- CdZn5S4Se2 [P3m1]: r2SCAN calculated Eg^dir 1.330 eV
- chalcopyrite copper gallium selenide, biaxial ε∥ = +0.5%, (100) plane: HISS calculated Eg^dir 1.950 eV, strain energy 0.313 meV per atom, average in-plane stress (tensile positive) 0.458 GPa; vs experimental value: unstrained CuGaSe2 (I-42d): band gap = 1.68 eV (bulk)
- ZnCdGa4O8 [C2/m], +3.6% [001]/[010] shear strain: GW (G0W0 from PBEsol) calculated Eg^dir 2.520 eV
- t-hafnia, +3.6% [001]/[110] shear strain: LDA calculated Eg^dir 4.644 eV; vs experimental value: unstrained HfO2 (monoclinic, P21/c): smallest direct gap = 5.61 eV (powder, 300 K, diffuse reflectance)
- KGaGeS4 [I-4]: vdW-DF2 calculated Eg^dir 2.209 eV
- MgHgS2 [Pmn2_1], cell parameters taken from MgHgSe2: HISS calculated Eg^dir 3.035 eV
- KTO (KTaO3) [Cmmm]: HSE06 calculated Eg^dir 3.730 eV; vs experimental value: KTaO3 (Pm-3m): smallest direct gap = 4.35 eV (single crystal, spectroscopic ellipsometry)
- SiC [P-6m2], -3% uniaxial strain along [0001], other dimensions held: HSE12 calculated Eg^dir 2.994 eV; vs experimental value: unstrained SiC (cubic, F-43m): smallest direct gap = 6.0 eV (300 K)
- In2Ga2AsSbP2 [Pm], P = 2 GPa: HISS calculated Eg^dir 1.162 eV
- Na2PbI4 [Cmmm], +1.2% biaxial strain in the (001) plane: DD-RSH-CAM calculated Eg^dir 4.664 eV
- CdHgZn2Se4 [Cm], under uniaxial strain of -2% in the [100] direction: HLE17 calculated Eg^dir 1.140 eV
- Lu5YO9 [P31m]: r2SCAN0 calculated Eg^dir 6.848 eV
- Sr3Lu2O5Te [P4/mmm]: r2SCANh calculated Eg^dir 3.412 eV, median energy of optical excitations 7.418 eV
- CaMg5P4 [P-3m1]: r2SCAN calculated Eg^dir 2.629 eV
- ScAlN2 [P3m1], under uniaxial strain of -0.75% in the [11-20] direction: DD-PBE0 calculated Eg^dir 4.473 eV
- In5AlP6 [Pmm2]: HSE06 calculated Eg^dir 1.701 eV